Simulation summary

## trigonal In₂GaN₃ [No. 164]
DFT-PBEsol results
remark: without LO-TO splitting
highest Γ-point phonon frequency: 558 cm^-1

## tetragonal Y₂IrAgC [No. 123]
DFT-PBEsol results
remark: without LO-TO splitting
highest Γ-point phonon frequency: 847 cm^-1

## tetragonal Ba₂PtH₄ [No. 139]
DFT-r2SCAN results
remark: without LO-TO splitting
highest Γ-point phonon frequency: 2027 cm^-1

## orthorhombic bromine [No. 69], P = 2 GPa
rev-vdW-DF2 results
remark: without LO-TO splitting
highest Γ-point phonon frequency: 218 cm^-1
measured: Br (Cmce) at ambient pressure: highest zone-centre phonon 301 cm⁻¹ (Raman spectroscopy)

## monoclinic InAuI₂ [No. 12]
AM05 results
remark: without LO-TO splitting
highest Γ-point phonon frequency: 196 cm^-1

## trigonal HfW₃Se₇Te [No. 156]
r²SCAN+D3(BJ) results
remark: without LO-TO splitting
highest Γ-point phonon frequency: 296 cm^-1

## ZnWSe4 [C2/c]
r²SCAN+rVV10 results
remark: without LO-TO splitting
highest Γ-point phonon frequency: 280 cm^-1

## trigonal Sn₃SSe₃Te₂ [No. 156], fixed Pt₃SSe₃Te₂ cell
rVV10 results
remark: without LO-TO splitting
highest Γ-point phonon frequency: 266 cm^-1

## B2 PdAl [No. 221], +1.2% isotropic strain within the (001) plane
SG4 results
remark: doubtful: the k-mesh, or the interpolation on it, may be too coarse; without LO-TO splitting
highest Γ-point phonon frequency: 241 cm^-1

## hexagonal NaCaLuH₆ [No. 174], -1.5% isotropic strain within the (0001) plane
DFT-PBEsol results
remark: without LO-TO splitting
highest Γ-point phonon frequency: 1239 cm^-1

## PtPbF6 [R-3], on the lattice of PdPbF6
DFT-r2SCAN results
remark: without LO-TO splitting
highest Γ-point phonon frequency: 594 cm^-1

## Y2BiO2 [I4/mmm], +2.4% biaxial strain in the (100) plane, other dimensions held
SevenNet-l3i5 (machine-learned potential) results
remark: without LO-TO splitting
highest Γ-point phonon frequency: 470 cm^-1

## Nb5Pd [Cmmm], -2% biaxial strain in the (010) plane
PET-OMat-S (machine-learned potential) results
remark: without LO-TO splitting
highest Γ-point phonon frequency: 238 cm^-1

## monoclinic In₂Al₂N₃As [No. 6], -2% isotropic strain within the (001) plane
DFT-r2SCAN results
remark: without LO-TO splitting
highest Γ-point phonon frequency: 669 cm^-1

## rhombohedral NiZrO₃ [No. 148], (101̄0)-plane biaxial strain: +1.5%, cell clamped out of plane
MACE-MPA-0 (machine-learned potential) results
remark: without LO-TO splitting
highest Γ-point phonon frequency: 602 cm^-1

## cubic LaYPdZn [No. 216]
DFT-PBEsol results
remark: without LO-TO splitting
highest Γ-point phonon frequency: 133 cm^-1

## TiIrRhAl6 [P4mm]
PET-OMat-S (machine-learned potential) results
remark: without LO-TO splitting
highest Γ-point phonon frequency: 397 cm^-1

## tetragonal Zr₅VAu₂ [No. 115]
DFT-r2SCAN results
remark: not the ground state; without LO-TO splitting
highest Γ-point phonon frequency: 248 cm^-1

## cubic palladium monosilicide [No. 221]
DFT-HSE06 results
remark: without LO-TO splitting
highest Γ-point phonon frequency: 149 cm^-1

## tetragonal HfPd₂Cu [No. 123]
DFT-r2SCAN results
remark: without LO-TO splitting
highest Γ-point phonon frequency: 196 cm^-1

## tetragonal ordered Hg₀.₂Zn₀.₈Te [No. 119], P = 4 GPa
DFT-r2SCAN results
remark: without LO-TO splitting
highest Γ-point phonon frequency: 211 cm^-1

## monoclinic GaAlS₂Se [No. 8], +0.5% isotropic strain within the (100) plane
DFT (LDA) results
remark: without LO-TO splitting
highest Γ-point phonon frequency: 494 cm^-1

## TaHf2W3 [P4/mmm]
DFT-HSE06 results
remark: without LO-TO splitting
highest Γ-point phonon frequency: 172 cm^-1

## rhombohedral ordered Ge₀.₆₂₅Si₀.₃₇₅ [No. 160]
DFT-PBEsol results
remark: without LO-TO splitting
highest Γ-point phonon frequency: 400 cm^-1

## rhombohedral WTe₃Se₈ [No. 166], P = 4 GPa
rev-vdW-DF2 results
remark: without LO-TO splitting
highest Γ-point phonon frequency: 215 cm^-1

## CoFeB2 [Amm2]
DFT-HSE06 results
remark: doubtful; without LO-TO splitting
highest Γ-point phonon frequency: 789 cm^-1

## monoclinic WNb₅ [No. 12], fixed WMo₅ cell
PET-OMat-S (machine-learned potential) results
remark: without LO-TO splitting
highest Γ-point phonon frequency: 276 cm^-1

## orthorhombic Sn₄ZnS₂Se₃ [No. 44], fixed Cd₄ZnS₂Se₃ cell
DFT-r2SCAN results
remark: without LO-TO splitting
highest Γ-point phonon frequency: 305 cm^-1

## hexagonal FrLuTe₂ [No. 194]
DFT-r2SCAN results
remark: without LO-TO splitting
highest Γ-point phonon frequency: 154 cm^-1

## trigonal germanium selenide [No. 156]
DFT (LDA) results
remark: doubtful: it relaxed to a cell whose proportions differ from the given one's by over 8%; without LO-TO splitting
highest Γ-point phonon frequency: 240 cm^-1
measured: GeSe (gamma, hexagonal layered, P63mc): highest zone-centre phonon 269 cm⁻¹ (Raman spectroscopy)

## rutile VO2 [P42/mnm], at 10 GPa
DFT-HSE06 results
remark: without LO-TO splitting
highest Γ-point phonon frequency: 864 cm^-1
measured: VO2 (low-temperature phase, P21/c) at ambient pressure: highest zone-centre phonon 710 cm⁻¹ (infrared-active, E perpendicular to a_m, infrared spectroscopy)

## tetragonal SrIrPdGa₂ [No. 119]
DFT-PBEsol results
remark: without LO-TO splitting
highest Γ-point phonon frequency: 234 cm^-1